Simulation summary

According to PBE, O6 Sn1 Sr2 Ta1 in P4/mmm, tetragonal has an atomic volume of 14.2 Å³/atom. According to MACE-MPA-0 (machine-learned potential), Ba1 Fe2 I2 P2 in Immm, orthorhombic (remark: doubtful: it relaxed to a cell whose proportions differ from the given one's by over 8%) has an atomic volume of 30.2 Å³/atom. When Hg2 Pt1 (P4/mmm) is measured, the volume is 21.33 Å³/atom (diffraction). At the PET-OMat-S (machine-learned potential) level, Hg2 Pt1 in Fm3̄m, cubic shows an atomic volume of 23.2 Å³/atom. Measurements on LaTaO4 (Cmc21) find a volume of 13.61 Å³/atom (diffraction). According to r2SCAN, lanthanum orthotantalate (LaTaO₄) in P4̄m2, tetragonal has an atomic volume of 12.5 Å³/atom. At the PBEsol level, Cd3 Se1 Te2 in I4̄m2, tetragonal (+0.8% (001) biaxial strain) shows an atomic volume of 32.3 Å³/atom. Experiment gives NbN (Fm-3m) a volume of 10.57 Å³/atom (diffraction). At the CHGNet 0.3.0 (machine-learned potential) level, niobium mononitride (NbN) in Fm3̄m, cubic shows an atomic volume of 11.0 Å³/atom. At the PBE level, As1 Co3 P1 V3 in C2, monoclinic shows an atomic volume of 12.3 Å³/atom. According to PBE, Mo1 Nb1 O8 V2 in Cmmm, orthorhombic (+1% (100) biaxial strain) has an atomic volume of 11.1 Å³/atom. In experiments on BaFBr (P4/nmm), the volume is 25.20 Å³/atom (diffraction). According to MACE-MPA-0 (machine-learned potential), matlockite-type BaFBr has an atomic volume of 26.6 Å³/atom. At the PW91 level, Ga1 Ta1 in P4/mmm, tetragonal shows an atomic volume of 16.8 Å³/atom. In the lab, Si (Ia-3) at ambient pressure shows a volume of 18.26 Å³/atom (diffraction). According to PET-MAD-S 1.6 (machine-learned potential), elemental silicon (Si) in Ia3̄, cubic (P = 1.5 GPa) has an atomic volume of 18.1 Å³/atom. Experimentally, BeBr2 (Ibam) has a volume of 26.77 Å³/atom (diffraction). At the PET-OMat-S+D3(BJ) (machine-learned potential) level, SiS2-type beryllium dibromide shows an atomic volume of 26.3 Å³/atom.